Calculated properties

We ran MS-B86bl on TaCo₅ (space group P6̄2m) (constrained to the TaCu₅ lattice) and found that its magnetic moment is 1.08 μB per atom.

When Tl₃WO₃F₃ (space group R3) is calculated with r2SCAN (remark: doubtful: it relaxed to a cell whose proportions differ from the given one's by over 8%), the directionally averaged hole effective mass (harmonic mean) is 2.758 m₀.

As measured, unstrained Cu2MnSnS4 (stannite, I-42m) has a band gap of 1.59 eV (direct). We ran LDA on stannite-type copper manganese tin sulfide (+1% [001] uniaxial strain) and found that its theoretical VBM–CBM gap is 0.00 eV.

When InAgO2 (R-3m) is measured, the volume is 14.63 Å³/atom (diffraction). When delafossite InAgO₂ (space group R3̄m) is calculated with r2SCAN, the V/N is 14.8 A^3/atom.

We ran PBEsol on NbZrN₂ (space group P6̄m2) (constrained to the HfZrN₂ lattice) and found that its theoretical VBM–CBM gap is 0.00 eV.

When CdZn₂HgSe₄ (space group I4̄) is calculated with PET-MAD-S 1.6 (machine-learned potential), the V/N is 25.8 A^3/atom.

We ran SevenNet-l3i5 (machine-learned potential) on Pd7Al3 (space group C2/m) (-2.4% biaxial strain in the (010) plane, other dimensions held) and found that its E(ε) − E(0) is 18.63 meV per atom and its mean in-plane stress σ_∥ (positive = tensile) is -8.953 GPa.

We ran PBEsol on Ni₇Ga₃ (space group C2/m) (remark: without LO-TO splitting) and found that its highest optical phonon frequency at Γ is 290 cm⁻¹.

When LaNi2N4 (space group I41/a) is calculated with HSE06, the V/N is 11.7 A^3/atom.

When Mg2CdSnSe4 (space group Fmmm) is calculated with r2SCAN, the ΔE_f is -0.95 eV/atom.

When TaWNb₂Si₄Sb₄ (space group I4mm) is calculated with vdW-DF2, the V/N is 20.3 A^3/atom.

We ran LDA on Sr₄ZnSi₃ (space group Pmm2) and found that its density of states within about 0.2 eV of the Fermi energy is 0.470 states/eV per atom.